{"formula": "trigonal GaAlBP₃", "sg": "P3m1", "xc": "PET-MAD-S 1.6 (machine-learned potential)", "modulus of rigidity (Hill average) [GPa]": 65.46, "isotropic Young's modulus in the Voigt–Reuss–Hill (VRH) scheme [GPa]": 160.6, "elastic constant C11 [GPa]": 179.6, "elastic constant C12 [GPa]": 51.80, "elastic constant C13 [GPa]": 45.23, "elastic constant C33 [GPa]": 242.5}
{"formula": "zinc-blende GaP", "sg": "F-43m", "xc": "rSCAN", "atomic volume [Å³ per atom]": 20.5, "measured": "volume 20.24 Å³/atom (diffraction)"}
{"formula": "wurtzite MgTe", "case": "+1% biaxial strain in the (0001) plane", "xc": "GGA-PBE", "unit-cell parameter a [Å]": 4.654, "cell length c [Å]": 7.439, "mass density [g/cm³]": 3.616, "average nearest-neighbor distance [Å]": 2.826, "d_min(Mg–first shell) [Å]": 2.826, "d_max from Mg to its first coordination shell [Å]": 2.832, "measured": "unstrained MgTe (wurtzite, P63mc): a = 4.52, c = 7.33 Å, density 3.85 g/cm³"}
{"formula": "ScInN2", "sg": "P4/mmm", "case": "+1% uniaxial strain along [110]", "xc": "PET-MAD-S 1.6 (machine-learned potential)", "atomic volume [Å³ per atom]": 12.0}
{"formula": "monoclinic Zr₂Mo₅CrN₈", "sg": "P2/m", "case": "+3.6% biaxial strain in the (001) plane", "xc": "GGA-PBEsol", "unit-cell parameter a [Å]": 5.133, "cell length b [Å]": 2.984, "cell length c [Å]": 11.09, "mass density [g/cm³]": 8.072, "average nearest-neighbor distance [Å]": 2.161, "d_min(Zr–first shell) [Å]": 2.256}
{"formula": "PbMgS2", "sg": "R3m", "xc": "LDA (VWN)", "theoretical band gap Eg [eV]": 1.13}
{"formula": "orthorhombic Pb₃HfTi₂O₉", "sg": "Cmmm", "xc": "r2SCAN+rVV10", "remark": "doubtful", "orientationally averaged effective hole mass (harmonic average) [mₑ]": 0.490}
{"formula": "B-Nb₂O₅", "sg": "C2/c", "xc": "mBJ", "theoretical band gap Eg [eV]": 3.29, "measured": "Nb2O5 (amorphous): band gap 3.4 eV"}
{"formula": "HfSnZr2O6Se2", "sg": "Fmm2", "xc": "GGA-PBEsol", "atomic volume [Å³ per atom]": 15.3}
{"formula": "monoclinic In₄Al₂N₃P₃", "sg": "Cm", "case": "+4.5% shear strain between [010] and [100]", "xc": "GGA-PBE", "electronic density of states near the Fermi level (within about 0.4 eV) [states/eV per atom]": 0.106, "E_strain [meV/atom]": 3.989, "shearing stress [GPa]": 1.510}
{"formula": "PbBi₂Se₄", "case": "2D sheet", "xc": "SCAN", "theoretical band gap Eg [eV]": 1.12}
{"formula": "trigonal CdHgSeTe", "sg": "P3m1", "case": "-3% biaxial strain in the (0001) plane", "xc": "SevenNet-l3i5 (machine-learned potential)", "atomic volume [Å³ per atom]": 32.4}